Simulation summary

Cd2B2O5 [Pnn2]
functional: r²SCAN
formation energy from the elements: -2.03 eV per atom

LuMg2RuO6 [P1]
functional: r²SCAN
total magnetic moment per atom: 0.00 μB/atom

BaPtH6 [R-3m]
functional: r2SCAN+rVV10
total magnetic moment per atom: 0.00 μB/atom

Na3Li2Ni3N3 [P-62m]
functional: r²SCAN
formation energy from the elements: -0.28 eV per atom

CsI3 [Pnma]
functional: r2SCAN+rVV10
calculated band gap: 2.04 eV
experiment: band gap 1.79 eV (single crystal)

kalicinite (KHCO3)
functional: HSE06
calculated minimum direct band gap: 7.20 eV

Sr3ScP3 [R3c]
functional: r2SCAN+rVV10
total magnetic moment per atom: 0.00 μB/atom

TaZn3 [Pm-3m], no spin
functional: r²SCAN
atomic volume: 14.7 Å³ per atom

KPO3 [R3m]
functional: r²SCAN
atomic volume: 16.0 Å³ per atom
experiment: KPO3 (Pnma): volume 17.11 Å³/atom (diffraction)

Co2CrBr6 [Pnnm]
functional: r2SCAN+U+rVV10
maximal altermagnetic spin-splitting energy: 0.33 eV
avg. altermagnetic splitting ΔE_avg: 0.108 eV
altermagnetic (AM) stabilisation energy ΔE = min(E_non-AM) − min(E_AM): 10.8 meV per magnetic atom

H6Si2O [P21]
functional: r2SCAN+D4
volumetric mass density: 1.19 g/cm^3
signed distance to the hull of all other phases (positive above): 57 meV atom⁻¹

Ba3Fe2O5 [Immm]
functional: r2SCAN+U
total magnetic moment per atom: 0.00 μB/atom

CsPb2I5 [I4/mcm]
functional: PBE
volumetric mass density: 5.51 g/cm^3
cohesive energy per atom: 2.52 eV per atom

MnRu2Ga2Ge2 [I41]
functional: r²SCAN
volumetric mass density: 7.69 g/cm^3
signed distance to the hull of all other phases (positive above): 205 meV atom⁻¹
cohesive energy per atom: 4.32 eV per atom
Fermi-level density of states: 0.17 per eV per atom

L12 TiPt3 [Pm-3m]
functional: r²SCAN
formation energy from the elements: -0.92 eV per atom

PbFCl-type SrClF
functional: r²SCAN
r2SCAN-calculated ε_inf: 2.76
experiment: electronic permittivity 2.645 (along c)